Relaxed structures from a DFT study of Fe on Dy's site in Dy2O3 (Ia-3)

They can include metastable forms and reference structures, such as a clean host or a free molecule. Learned potentials proposed many of the starting structures, and made any amorphous part.

A periodic cell (Dy31FeO48, charge +2, net moment 3 μB), relaxed in DD-RSH-CAM with forces of up to 0.20 eV/Å left:
80
Lattice="0 0 -10.5989 0 10.5989 0 10.5989 0 0" pbc="T T T"
Dy 2.637 2.962 -10.565
Dy 2.679 8.341 -10.563
Dy 7.978 2.336 -10.513
Fe 10.554 10.58 -10.333
O 9.207 9.318 -9.663
O 3.808 1.364 -9.586
O 6.813 3.925 -9.554
O 1.501 6.717 -9.576
O 9.678 1.389 -9.278
O 1.047 3.821 -9.24
O 6.358 6.818 -9.246
O 4.232 9.112 -9.238
O 1.294 9.689 -9.184
O 6.69 1.06 -9.097
O 3.899 4.231 -9.133
O 9.238 6.387 -9.126
Dy 5.296 2.663 -8.285
Dy 0.015 7.971 -8.319
Dy 2.975 0.029 -7.953
Dy 2.31 5.318 -7.955
Dy 7.62 5.324 -7.955
Dy 8.307 10.585 -7.96
Dy 0.028 2.641 -7.623
Dy 5.289 7.944 -7.618
O 1.383 1.054 -6.775
O 9.236 4.24 -6.827
O 3.923 6.346 -6.796
O 6.669 9.553 -6.817
O 4.245 1.503 -6.683
O 6.348 3.814 -6.689
O 1.045 6.817 -6.685
O 9.552 9.103 -6.703
O 9.111 1.365 -6.384
O 1.505 3.933 -6.363
O 6.789 6.677 -6.36
O 3.777 9.236 -6.357
Dy 0.003 0.009 -5.322
Dy 5.291 0.007 -5.324
Dy 2.664 2.334 -5.301
Dy 7.946 2.984 -5.33
Dy 0.001 5.291 -5.33
Dy 5.303 5.296 -5.302
Dy 2.654 7.606 -5.295
Dy 7.931 8.289 -5.341
O 6.805 1.353 -4.26
O 9.102 6.681 -4.263
O 3.831 3.917 -4.237
O 1.496 9.223 -4.172
O 1.058 1.513 -3.912
O 9.55 3.791 -3.933
O 4.245 6.784 -3.922
O 6.342 9.108 -3.93
O 3.924 1.049 -3.777
O 6.687 4.244 -3.811
O 1.358 6.333 -3.799
O 9.217 9.561 -3.848
Dy 10.531 7.918 -3.066
Dy 5.337 2.652 -2.977
Dy 2.304 0.04 -2.695
Dy 2.992 5.279 -2.654
Dy 8.279 5.29 -2.663
Dy 7.59 10.523 -2.706
Dy 10.596 2.68 -2.325
Dy 5.274 7.938 -2.31
O 1.383 4.159 -1.508
O 6.682 6.356 -1.5
O 3.859 9.565 -1.49
O 9.389 0.855 -1.367
O 6.521 1.498 -1.372
O 4.247 3.764 -1.353
O 9.601 6.813 -1.387
O 0.77 9.267 -1.217
O 9.11 3.894 -1.062
O 6.762 9.222 -1.066
O 3.781 6.686 -1.037
O 1.194 1.117 -0.942
Dy 5.327 0.018 -0.009
Dy 0.011 5.306 -0.004
Dy 5.298 5.306 -0.005
Dy 7.968 7.64 -0.029

A periodic cell (Dy31FeO48, charge +1, net moment 4 μB), relaxed in DD-RSH-CAM with forces of up to 0.22 eV/Å left:
80
Lattice="0 0 -10.5989 0 10.5989 0 10.5989 0 0" pbc="T T T"
Dy 8.024 2.277 -10.552
Dy 2.645 3.034 -10.543
Fe 10.567 10.486 -10.492
O 9.207 9.284 -9.693
O 3.787 1.381 -9.607
O 6.827 3.912 -9.564
O 1.492 6.702 -9.562
O 9.685 1.355 -9.274
O 1.037 3.838 -9.22
O 6.351 6.811 -9.244
O 4.215 9.126 -9.242
O 1.282 9.69 -9.207
O 6.695 1.044 -9.106
O 3.909 4.247 -9.119
O 9.23 6.387 -9.113
Dy 5.315 2.652 -8.301
Dy 0.016 7.975 -8.33
Dy 2.966 0.026 -7.971
Dy 7.613 5.314 -7.958
Dy 8.328 10.577 -7.98
Dy 2.3 5.323 -7.936
Dy 0.023 2.624 -7.627
Dy 5.284 7.959 -7.625
O 1.381 1.045 -6.767
O 9.23 4.238 -6.826
O 3.922 6.353 -6.795
O 6.671 9.554 -6.813
O 4.25 1.497 -6.691
O 6.342 3.808 -6.692
O 1.042 6.821 -6.682
O 9.559 9.101 -6.704
O 9.105 1.361 -6.381
O 6.786 6.676 -6.358
O 3.778 9.24 -6.361
O 1.498 3.929 -6.345
Dy 5.294 0.001 -5.302
Dy 10.597 -0.001 -5.309
Dy 2.661 2.31 -5.287
Dy 7.939 2.98 -5.328
Dy 5.297 5.296 -5.306
Dy 10.586 5.312 -5.319
Dy 2.648 7.614 -5.293
Dy 7.944 8.289 -5.322
O 9.092 6.677 -4.253
O 6.818 1.353 -4.242
O 3.819 3.918 -4.24
O 1.497 9.228 -4.209
O 1.048 1.499 -3.887
O 9.536 3.799 -3.944
O 4.25 6.795 -3.929
O 6.368 9.121 -3.91
O 3.913 1.036 -3.772
O 6.668 4.238 -3.82
O 1.36 6.345 -3.79
O 9.234 9.552 -3.827
Dy 5.324 2.636 -2.977
Dy 10.574 7.954 -2.966
Dy 2.993 5.293 -2.655
Dy 8.267 5.297 -2.667
Dy 7.647 10.559 -2.655
Dy 2.233 10.58 -2.643
Dy 10.572 2.702 -2.333
Dy 5.275 7.957 -2.312
O 1.379 4.196 -1.498
O 6.663 6.359 -1.508
O 3.884 9.582 -1.501
O 9.482 0.91 -1.368
O 6.477 1.494 -1.371
O 4.246 3.778 -1.357
O 9.54 6.767 -1.382
O 0.911 9.195 -1.289
O 9.101 3.902 -1.061
O 6.779 9.229 -1.056
O 3.783 6.683 -1.047
O 1.211 1.259 -0.858
Dy 5.311 0.008 -0.013
Dy 5.309 5.307 -0.011
Dy 10.591 5.311 -0.001
Dy 7.958 7.623 -0.029
Dy 2.609 8.337 -0.024

A periodic cell (Dy31FeO48, net moment 5 μB), relaxed in DD-RSH-CAM:
80
Lattice="0 0 -10.5989 0 10.5989 0 10.5989 0 0" pbc="T T T"
Dy 8.002 2.252 -10.575
Dy 2.627 2.964 -10.581
O 9.216 9.298 -9.7
O 3.827 1.378 -9.553
O 6.817 3.917 -9.559
O 1.494 6.704 -9.568
O 9.697 1.381 -9.301
O 1.048 3.828 -9.223
O 6.356 6.813 -9.242
O 4.208 9.108 -9.238
O 1.299 9.698 -9.22
O 6.703 1.034 -9.105
O 3.924 4.248 -9.101
O 9.234 6.39 -9.111
Dy 5.317 2.651 -8.294
Dy 0.025 8.003 -8.349
Dy 2.963 0.019 -7.974
Dy 7.62 5.311 -7.961
Dy 8.347 10.574 -8.006
Dy 2.306 5.319 -7.95
Dy 0.019 2.627 -7.637
Dy 5.287 7.959 -7.624
O 1.378 1.048 -6.773
O 9.237 4.242 -6.815
O 3.923 6.356 -6.791
O 6.681 9.556 -6.821
O 4.247 1.5 -6.675
O 6.356 3.809 -6.678
O 1.04 6.818 -6.684
O 9.564 9.103 -6.707
O 9.107 1.364 -6.391
O 1.499 3.926 -6.353
O 6.788 6.675 -6.36
O 3.785 9.239 -6.359
Dy -0.001 -0.001 -5.302
Dy 5.298 0 -5.302
Dy 2.65 2.307 -5.281
Dy 7.957 2.978 -5.312
Dy -0.001 5.298 -5.302
Dy 5.299 5.3 -5.301
Dy 2.638 7.621 -5.293
Dy 7.946 8.291 -5.321
O 9.098 6.672 -4.251
O 6.812 1.36 -4.244
O 3.809 3.923 -4.245
O 1.489 9.234 -4.212
O 1.032 1.495 -3.897
O 9.555 3.78 -3.919
O 4.24 6.789 -3.926
O 6.349 9.098 -3.929
O 3.916 1.041 -3.783
O 6.673 4.241 -3.812
O 1.359 6.357 -3.788
O 9.219 9.55 -3.832
Dy 5.308 2.639 -2.98
Dy 10.576 7.971 -2.966
Dy 8.29 5.28 -2.654
Dy 2.25 0.025 -2.598
Dy 2.977 5.287 -2.643
Dy 7.633 10.577 -2.63
Dy 10.573 2.595 -2.255
Dy 5.28 7.947 -2.31
O 1.362 4.209 -1.493
O 6.671 6.349 -1.502
O 3.894 9.564 -1.499
O 9.297 0.901 -1.384
O 6.389 1.49 -1.366
O 4.241 3.786 -1.362
O 9.55 6.769 -1.381
O 0.9 9.216 -1.303
O 6.768 9.22 -1.05
O 9.102 3.894 -1.037
O 3.779 6.682 -1.046
O 1.38 1.299 -0.903
Dy 5.298 0 -0.003
Fe 10.597 0 -0.002
Dy 5.298 5.299 -0.002
Dy 10.597 5.299 -0.002
Dy 7.97 7.634 -0.024
Dy 2.594 8.347 -0.028

A periodic cell (Dy31FeO48, charge -1, net moment 4 μB), relaxed in DD-RSH-CAM:
80
Lattice="0 0 -10.5989 0 10.5989 0 10.5989 0 0" pbc="T T T"
Fe 0.01 0.018 -10.575
Dy 5.296 0 -10.594
Dy 7.995 2.261 -10.585
Dy 2.617 2.962 -10.588
Dy 5.297 5.298 -10.597
Dy 10.595 5.301 -10.596
O 1.494 6.684 -9.555
O 9.121 9.238 -9.577
O 3.818 1.377 -9.546
O 6.802 3.921 -9.55
O 9.59 1.462 -9.24
O 1.045 3.823 -9.218
O 6.347 6.805 -9.231
O 4.24 9.108 -9.224
O 6.678 1.04 -9.096
O 3.926 4.256 -9.094
O 9.227 6.353 -9.104
O 1.347 9.598 -9.139
Dy 5.302 2.649 -8.29
Dy 0.005 8 -8.334
Dy 2.957 0.007 -7.973
Dy 7.61 5.304 -7.956
Dy 8.332 10.587 -7.993
Dy 2.3 5.308 -7.946
Dy 0.002 2.622 -7.633
Dy 5.293 7.96 -7.611
O 1.372 1.048 -6.772
O 9.227 4.243 -6.804
O 3.924 6.351 -6.791
O 6.672 9.556 -6.802
O 4.25 1.5 -6.665
O 6.346 3.804 -6.666
O 1.04 6.808 -6.674
O 9.562 9.105 -6.673
O 3.786 9.232 -6.352
O 9.104 1.371 -6.348
O 1.497 3.931 -6.339
O 6.789 6.67 -6.347
Dy 10.593 0.001 -5.295
Dy 2.644 2.305 -5.287
Dy 7.955 2.984 -5.296
Dy 5.293 5.299 -5.297
Dy 10.592 5.301 -5.297
Dy 2.635 7.615 -5.291
Dy 7.947 8.295 -5.307
Dy 5.293 10.596 -5.294
O 9.087 6.666 -4.253
O 6.799 1.365 -4.243
O 3.8 3.929 -4.244
O 1.486 9.232 -4.246
O 1.034 1.5 -3.911
O 9.55 3.793 -3.918
O 4.244 6.794 -3.925
O 6.339 9.092 -3.928
O 3.916 1.045 -3.788
O 6.665 4.248 -3.801
O 1.36 6.351 -3.791
O 9.216 9.549 -3.816
Dy 5.299 2.639 -2.98
Dy 10.591 7.975 -2.961
Dy 2.256 0.008 -2.594
Dy 2.979 5.298 -2.635
Dy 8.29 5.288 -2.644
Dy 7.63 10.594 -2.62
Dy 10.582 2.601 -2.257
Dy 5.283 7.952 -2.3
O 9.23 1.018 -1.469
O 1.366 4.245 -1.485
O 6.663 6.345 -1.502
O 3.918 9.567 -1.491
O 6.346 1.491 -1.363
O 4.239 3.791 -1.363
O 9.544 6.779 -1.375
O 1.018 9.119 -1.365
O 1.452 1.351 -0.997
O 9.099 3.922 -1.028
O 3.788 6.676 -1.039
O 6.775 9.221 -1.046
Dy 7.97 7.634 -0.002
Dy 2.597 8.338 -0.009

A periodic cell (Dy31FeO48, charge -2, net moment 3 μB), relaxed in DD-RSH-CAM with forces of up to 0.10 eV/Å left:
80
Lattice="0 0 -10.5989 0 10.5989 0 10.5989 0 0" pbc="T T T"
Dy 7.952 7.624 -10.588
Dy 5.339 10.587 -10.593
Dy 2.588 2.946 -10.512
Fe 0.487 0.428 -10.115
O 3.93 1.396 -9.594
O 6.806 3.923 -9.566
O 1.5 6.708 -9.539
O 8.966 9.136 -9.417
O 9.556 1.494 -9.251
O 1.009 3.923 -9.206
O 6.321 6.786 -9.231
O 4.251 9.134 -9.213
O 6.705 1.055 -9.1
O 3.922 4.257 -9.081
O 9.228 6.325 -9.111
O 1.346 9.563 -9.119
Dy 5.331 2.653 -8.306
Dy 10.561 7.997 -8.326
Dy 2.956 0.093 -8.011
Dy 7.622 5.294 -7.962
Dy 8.314 10.596 -7.975
Dy 2.294 5.327 -7.946
Dy 0.089 2.578 -7.658
Dy 5.294 7.973 -7.613
O 9.24 4.238 -6.817
O 3.931 6.362 -6.79
O 6.67 9.564 -6.793
O 1.397 1.001 -6.672
O 4.256 1.516 -6.681
O 6.361 3.808 -6.667
O 1.036 6.808 -6.675
O 9.575 9.108 -6.632
O 6.795 6.669 -6.352
O 3.783 9.24 -6.361
O 9.134 1.384 -6.344
O 1.516 3.918 -6.344
Dy 10.588 0.008 -5.259
Dy 2.651 2.293 -5.271
Dy 7.973 2.985 -5.306
Dy 5.297 5.298 -5.301
Dy 10.591 5.293 -5.322
Dy 2.637 7.624 -5.301
Dy 7.952 8.292 -5.305
Dy 5.279 10.591 -5.305
O 6.785 1.367 -4.278
O 9.086 6.651 -4.274
O 1.49 9.232 -4.268
O 3.807 3.931 -4.239
O 6.324 9.083 -3.951
O 1.054 1.504 -3.893
O 9.56 3.811 -3.934
O 4.247 6.795 -3.929
O 3.919 1.033 -3.791
O 6.669 4.248 -3.804
O 1.368 6.324 -3.814
O 9.21 9.525 -3.792
Dy 5.295 2.635 -2.978
Dy 0.011 7.954 -2.973
Dy 7.623 0.011 -2.647
Dy 2.985 5.294 -2.627
Dy 8.291 5.297 -2.647
Dy 2.261 10.574 -2.587
Dy 10.588 2.634 -2.29
Dy 5.294 7.953 -2.309
O 9.133 1.187 -1.644
O 1.386 4.259 -1.466
O 6.649 6.327 -1.516
O 1.182 8.963 -1.456
O 3.964 9.575 -1.492
O 6.321 1.485 -1.372
O 4.24 3.784 -1.361
O 9.526 6.808 -1.387
O 6.806 9.209 -1.074
O 1.46 1.37 -1.035
O 9.106 3.97 -1.025
O 3.807 6.669 -1.037
Dy 8.004 2.27 -0.036
Dy 0.009 5.337 -0.012
Dy 5.294 5.278 -0.008
Dy 2.633 8.307 -0.008

A periodic cell (Dy31FeO48, charge -3, net moment 2 μB), relaxed in DD-RSH-CAM:
80
Lattice="0 0 -10.5989 0 10.5989 0 10.5989 0 0" pbc="T T T"
Dy 7.942 7.615 -10.585
Dy 2.626 8.317 -10.583
Dy 5.343 10.59 -10.595
Dy 2.55 2.919 -10.49
Fe 0.59 0.591 -10.008
O 3.959 1.409 -9.61
O 6.797 3.924 -9.573
O 1.494 6.699 -9.551
O 8.909 9.104 -9.376
O 9.468 1.558 -9.204
O 0.989 3.96 -9.19
O 6.314 6.777 -9.229
O 4.282 9.142 -9.219
O 6.698 1.048 -9.104
O 3.92 4.261 -9.07
O 9.214 6.312 -9.119
O 1.394 9.469 -9.042
Dy 5.33 2.647 -8.311
Dy 10.557 8.002 -8.318
Dy 8.316 0.015 -7.973
Dy 2.919 0.109 -8.05
Dy 2.288 5.331 -7.952
Dy 7.622 5.28 -7.967
Dy 0.109 2.55 -7.68
Dy 5.291 7.982 -7.616
O 9.235 4.243 -6.809
O 3.936 6.359 -6.791
O 6.67 9.564 -6.788
O 4.26 1.529 -6.678
O 6.358 3.808 -6.662
O 1.026 6.799 -6.674
O 1.409 0.989 -6.639
O 9.568 9.106 -6.621
O 6.795 6.668 -6.357
O 3.789 9.236 -6.357
O 9.142 1.38 -6.318
O 1.529 3.921 -6.338
Dy 10.589 0.005 -5.257
Dy 2.647 2.288 -5.268
Dy 7.982 2.983 -5.307
Dy 5.298 5.298 -5.301
Dy 10.596 5.276 -5.328
Dy 2.633 7.623 -5.318
Dy 7.947 8.292 -5.305
Dy 5.271 10.596 -5.323
O 6.777 1.37 -4.285
O 9.083 6.643 -4.285
O 1.479 9.215 -4.287
O 3.807 3.937 -4.24
O 6.314 9.083 -3.956
O 1.047 1.495 -3.9
O 9.564 3.811 -3.929
O 4.243 6.796 -3.93
O 3.924 1.027 -3.801
O 6.669 4.243 -3.803
O 1.37 6.314 -3.822
O 9.204 9.515 -3.786
Dy 5.28 2.633 -2.977
Dy 0.014 7.942 -2.985
Dy 7.614 0.015 -2.657
Dy 8.292 5.295 -2.651
Dy 2.983 5.292 -2.617
Dy 2.281 10.557 -2.598
Dy 0.015 2.626 -2.282
Dy 5.294 7.948 -2.307
O 9.104 1.223 -1.69
O 1.38 4.281 -1.457
O 6.642 6.315 -1.516
O 1.223 8.909 -1.494
O 3.978 9.569 -1.493
O 6.311 1.48 -1.385
O 4.242 3.79 -1.364
O 9.515 6.813 -1.394
O 1.557 1.395 -1.131
O 6.812 9.204 -1.084
O 9.106 3.978 -1.031
O 3.811 6.67 -1.035
Dy 8.001 2.281 -0.042
Dy 0.004 5.343 -0.009
Dy 5.275 5.271 -0.003

A periodic cell (Dy31FeO48, charge -3, net moment 4 μB), relaxed in DD-RSH-CAM:
80
Lattice="0 0 -10.5989 0 10.5989 0 10.5989 0 0" pbc="T T T"
Dy 7.944 7.627 -10.586
Dy 5.361 10.578 -10.593
Dy 2.536 2.908 -10.429
Fe 0.518 0.475 -10.047
O 3.993 1.408 -9.663
O 6.802 3.93 -9.569
O 1.502 6.715 -9.542
O 8.956 9.136 -9.402
O 9.526 1.507 -9.245
O 0.936 3.987 -9.193
O 6.315 6.793 -9.233
O 4.258 9.147 -9.219
O 6.712 1.053 -9.098
O 3.916 4.285 -9.089
O 9.217 6.342 -9.116
O 1.356 9.54 -9.122
Dy 5.317 2.659 -8.321
Dy 10.566 7.999 -8.319
Dy 2.927 0.175 -8.055
Dy 8.311 0.008 -7.965
Dy 7.622 5.294 -7.964
Dy 2.28 5.313 -7.942
Dy 0.175 2.528 -7.688
Dy 5.274 7.982 -7.614
O 9.223 4.267 -6.806
O 3.924 6.356 -6.788
O 6.671 9.556 -6.795
O 4.285 1.51 -6.684
O 6.355 3.812 -6.675
O 1.03 6.804 -6.672
O 1.414 0.928 -6.604
O 9.57 9.102 -6.625
O 6.785 6.672 -6.354
O 9.15 1.378 -6.339
O 1.51 3.913 -6.317
O 3.793 9.224 -6.336
Dy 2.656 2.278 -5.28
Dy 7.983 2.985 -5.328
Dy 5.293 5.294 -5.305
Dy 10.585 5.278 -5.329
Dy 2.634 7.622 -5.303
Dy 7.949 8.284 -5.304
Dy 5.271 10.585 -5.318
Dy 10.579 0.006 -5.237
O 6.79 1.367 -4.286
O 9.083 6.647 -4.275
O 1.482 9.219 -4.256
O 3.811 3.924 -4.245
O 6.325 9.081 -3.955
O 1.051 1.503 -3.887
O 9.551 3.807 -3.932
O 4.245 6.786 -3.928
O 3.925 1.028 -3.794
O 6.671 4.245 -3.814
O 1.368 6.315 -3.81
O 9.205 9.507 -3.779
Dy 5.293 2.634 -2.978
Dy 0.015 7.943 -2.974
Dy 7.625 0.015 -2.656
Dy 8.283 5.297 -2.653
Dy 2.983 5.271 -2.618
Dy 2.271 10.575 -2.586
Dy 0.001 2.638 -2.287
Dy 5.296 7.949 -2.317
O 9.127 1.2 -1.651
O 1.377 4.269 -1.452
O 6.646 6.327 -1.518
O 1.201 8.946 -1.465
O 3.974 9.57 -1.496
O 6.335 1.479 -1.384
O 4.265 3.793 -1.375
O 9.507 6.821 -1.393
O 1.476 1.376 -1.067
O 6.82 9.205 -1.091
O 9.101 3.979 -1.031
O 3.807 6.669 -1.047
Dy 8.001 2.282 -0.035
Dy 5.28 5.271 -0.015
Dy 0.007 5.36 -0.021
Dy 2.643 8.305 -0.002

A periodic cell (Dy31FeO48, charge +3), relaxed in DD-RSH-CAM with forces of up to 0.13 eV/Å left:
80
Lattice="0 0 -10.5989 0 10.5989 0 10.5989 0 0" pbc="T T T"
Dy 7.96 2.293 -10.581
Dy 5.278 5.281 -10.59
Dy 5.285 10.585 -10.59
Dy 2.648 2.979 -10.546
O 9.741 9.432 -9.736
O 6.818 3.912 -9.56
O 3.826 1.363 -9.542
O 9.756 1.382 -9.477
O 1.476 6.742 -9.513
O 0.504 9.707 -9.365
O 6.331 6.816 -9.252
O 1.065 3.862 -9.228
O 3.994 9.1 -9.228
O 6.733 1.018 -9.108
O 3.935 4.228 -9.096
O 9.192 6.396 -9.112
Dy 5.341 2.65 -8.292
Dy 10.574 7.745 -8.166
Dy 8.37 0.022 -7.956
Dy 3.058 0.092 -7.857
Dy 2.353 5.293 -7.924
Dy 7.592 5.301 -7.931
Dy 0.049 2.653 -7.669
Dy 5.269 7.957 -7.626
O 1.375 1.013 -6.817
O 9.255 4.255 -6.825
O 3.931 6.369 -6.772
O 6.699 9.574 -6.846
O 4.266 1.481 -6.676
O 6.354 3.802 -6.676
O 9.549 9.097 -6.734
O 1.076 6.762 -6.621
O 9.111 1.376 -6.453
O 1.504 3.894 -6.367
O 6.772 6.689 -6.366
O 3.812 9.251 -6.327
Dy 0.007 0.005 -5.301
Dy 5.333 -0.001 -5.276
Dy 2.666 2.32 -5.273
Dy 7.956 2.982 -5.32
Dy 0.025 5.26 -5.259
Dy 5.306 5.299 -5.292
Dy 7.939 8.28 -5.325
Dy 2.676 7.617 -5.244
O 9.121 6.681 -4.257
O 6.848 1.352 -4.234
O 3.814 3.917 -4.245
O 1.499 9.249 -4.199
O 1.047 1.508 -3.893
O 9.558 3.769 -3.917
O 4.264 6.781 -3.896
O 6.364 9.098 -3.894
O 9.22 9.568 -3.851
O 3.938 1.051 -3.783
O 6.687 4.241 -3.816
O 1.369 6.369 -3.752
Dy 5.33 2.644 -2.975
Dy 10.562 7.985 -2.976
Dy 2.988 5.272 -2.65
Dy 8.295 5.278 -2.684
Dy 7.613 10.536 -2.654
Dy 2.275 0.032 -2.643
Dy 10.59 2.662 -2.289
Dy 5.278 7.94 -2.305
O 1.373 4.183 -1.494
O 6.684 6.343 -1.481
O 3.891 9.549 -1.499
O 9.399 0.8 -1.364
O 6.417 1.455 -1.363
O 4.244 3.774 -1.351
O 9.565 6.771 -1.38
O 0.838 9.405 -1.291
O 9.11 3.885 -1.06
O 3.752 6.69 -1.032
O 6.826 9.213 -0.966
O 1.28 1.292 -0.812
Fe 10.563 0.205 -0.225
Dy 7.912 7.523 -0.083
Dy 2.572 8.286 -0.105
Dy 0.01 5.288 -0.019

A periodic cell (Dy31FeO48, charge +3, net moment 4 μB), relaxed in DD-RSH-CAM with forces of up to 0.26 eV/Å left:
80
Lattice="0 0 -10.5989 0 10.5989 0 10.5989 0 0" pbc="T T T"
Dy 2.655 2.969 -10.571
Dy 5.282 5.287 -10.587
Dy 5.279 10.569 -10.596
O 6.802 3.917 -9.573
O 9.579 9.495 -9.625
O 3.839 1.36 -9.53
O 1.474 6.728 -9.505
O 9.793 1.589 -9.427
O 0.399 9.73 -9.275
O 1.026 3.797 -9.216
O 6.333 6.824 -9.246
O 4.003 9.098 -9.22
O 6.777 1.02 -9.131
O 3.93 4.231 -9.091
O 9.189 6.389 -9.108
Dy 5.343 2.65 -8.298
Dy 10.556 7.771 -8.17
Dy 3.054 0.092 -7.853
Dy 2.346 5.297 -7.929
Dy 7.589 5.299 -7.937
Dy 8.282 10.574 -7.861
Dy 5.256 7.943 -7.625
Dy 0.067 2.708 -7.534
O 1.382 1.02 -6.794
O 9.245 4.285 -6.788
O 3.926 6.357 -6.782
O 6.684 9.562 -6.826
O 4.276 1.474 -6.678
O 6.352 3.8 -6.678
O 9.517 9.072 -6.686
O 1.071 6.772 -6.625
O 9.109 1.374 -6.441
O 6.765 6.683 -6.368
O 1.523 3.92 -6.332
O 3.813 9.245 -6.327
Dy 2.678 2.314 -5.269
Dy 7.946 2.991 -5.305
Dy 5.302 5.295 -5.295
Dy 2.676 7.609 -5.255
Dy 7.931 8.251 -5.285
Dy 0.009 10.584 -5.283
Dy 5.327 10.59 -5.265
Dy 0.023 5.285 -5.245
O 6.837 1.357 -4.244
O 3.815 3.917 -4.244
O 9.111 6.666 -4.245
O 1.497 9.23 -4.229
O 1.059 1.495 -3.922
O 9.557 3.778 -3.922
O 4.269 6.779 -3.902
O 6.359 9.093 -3.901
O 3.948 1.046 -3.802
O 6.685 4.247 -3.808
O 1.378 6.361 -3.761
O 9.224 9.548 -3.828
Dy 5.314 2.651 -2.989
Dy 10.576 7.955 -2.988
Dy 2.334 0.01 -2.685
Dy 2.99 5.27 -2.65
Dy 8.297 5.28 -2.666
Dy 7.625 10.563 -2.648
Dy 0.004 2.659 -2.316
Dy 5.304 7.932 -2.311
O 1.375 4.214 -1.476
O 6.695 6.344 -1.47
O 3.92 9.526 -1.503
O 9.307 0.941 -1.448
O 6.343 1.459 -1.374
O 4.253 3.784 -1.355
O 9.568 6.775 -1.369
O 0.936 9.245 -1.335
O 1.44 1.308 -0.979
O 9.111 3.897 -1.049
O 3.774 6.674 -1.039
O 6.835 9.221 -0.973
Fe 0.074 0.105 -0.431
Dy 7.889 2.313 -0.073
Dy 7.928 7.544 -0.07
Dy 2.613 8.235 -0.103
Dy 0.003 5.281 -0.01

A periodic cell (Dy31FeO48, charge +3, net moment 4 μB), relaxed in DD-RSH-CAM with forces of up to 0.16 eV/Å left:
80
Lattice="0 0 -10.5989 0 10.5989 0 10.5989 0 0" pbc="T T T"
Dy 8.008 2.242 -10.566
Dy 2.63 2.981 -10.583
Dy 10.579 5.308 -10.59
Dy 5.311 10.594 -10.592
O 9.184 9.372 -9.714
O 3.846 1.386 -9.573
O 6.834 3.91 -9.57
O 1.498 6.742 -9.533
O 9.689 1.208 -9.338
O 6.329 6.792 -9.257
O 1.026 3.821 -9.223
O 4.172 9.103 -9.234
O 1.211 9.832 -9.203
O 6.701 1.04 -9.092
O 3.923 4.251 -9.133
O 9.213 6.5 -9.099
Dy 5.327 2.671 -8.299
Dy 0.026 7.91 -8.246
Dy 7.63 5.304 -7.971
Dy 8.274 0.009 -7.889
Dy 3.092 0.051 -7.937
Dy 2.328 5.294 -7.942
Dy 0.026 2.602 -7.655
Dy 5.283 7.943 -7.622
O 1.37 0.95 -6.839
O 9.259 4.228 -6.849
O 3.929 6.341 -6.77
O 6.657 9.547 -6.793
O 4.269 1.483 -6.677
O 6.357 3.834 -6.679
O 1.043 6.795 -6.673
O 9.544 9.097 -6.716
O 9.113 1.368 -6.383
O 6.807 6.679 -6.376
O 1.519 3.878 -6.342
O 3.803 9.234 -6.334
Dy 2.584 2.194 -5.349
Dy 7.949 2.977 -5.323
Dy 10.594 5.28 -5.29
Dy 5.386 5.372 -5.327
Dy 2.648 7.616 -5.27
Dy 7.956 8.271 -5.303
Dy 5.317 10.588 -5.271
Dy 10.589 10.561 -5.281
O 3.642 3.99 -4.355
O 6.838 1.344 -4.227
O 9.107 6.663 -4.239
O 1.505 9.232 -4.162
O 1.019 1.473 -3.921
O 9.527 3.786 -3.932
O 4.236 6.757 -3.912
O 6.361 9.087 -3.925
O 3.916 1.15 -3.773
O 6.617 4.229 -3.8
O 1.354 6.358 -3.78
O 9.235 9.521 -3.822
Dy 5.403 2.581 -2.901
Dy 10.574 7.956 -2.941
Dy 8.286 5.273 -2.655
Dy 2.279 0.037 -2.602
Dy 2.93 5.362 -2.573
Dy 7.658 10.546 -2.644
Dy 10.578 2.656 -2.3
Dy 5.291 7.957 -2.337
O 1.346 4.252 -1.469
O 6.664 6.351 -1.508
O 3.911 9.56 -1.512
O 9.322 0.922 -1.433
O 6.424 1.479 -1.354
O 4.211 3.802 -1.449
O 9.529 6.769 -1.369
O 0.925 9.249 -1.175
O 9.104 3.891 -1.027
O 3.783 6.695 -1.027
O 6.776 9.22 -1.048
O 1.375 1.339 -0.935
Fe 0.02 0.152 -0.196
Dy 7.882 7.585 -0.083
Dy 2.684 8.278 -0.053
Dy 5.314 5.267 -0.01
